Pd$_2$TeSe$_3$ (P2$_1$, no. 4) | r2SCAN | theoretical E$_{gap}$: 0.00 eV
(010) Pd$_4$Co$_2$Si$_3$ surface (Amm2, no. 38), 20.6-Å-thick slab | r2SCAN | theoretical E$_{gap}$: 0.00 eV
(100) theta-Al$_2$O$_3$ surface, 5.8-Å-thick slab | HSE06@PBE | theoretical E$_{gap}$: 6.18 eV [measured: bulk Al2O3 (θ, C2/m): band gap 7.4 eV]
HfZrGe2O8 (Pm) | PBEsol | theoretical E$_{gap}$: 3.61 eV
(10$\bar{1}$0) RuNi surface (R$\bar{3}$m, no. 166), 4.5-Å-thick slab | PBEsol | theoretical E$_{gap}$: 0.00 eV
InGa2AlP4 (Pm) | HSE06@PBE | theoretical E$_{gap}$: 1.97 eV
Bi$_4$Sb$_4$SeS$_3$Te$_8$, atomically thin sheet | HSEsol | theoretical E$_{gap}$: 1.16 eV
InSe (R3m, no. 160), atomically thin sheet, 3L | PBEsol+D3(BJ) | theoretical E$_{gap}$: 0.74 eV [measured: InSe (R3m): band gap 1.55 eV (nanostructure, 4 layers, 300 K, Photoluminescence)]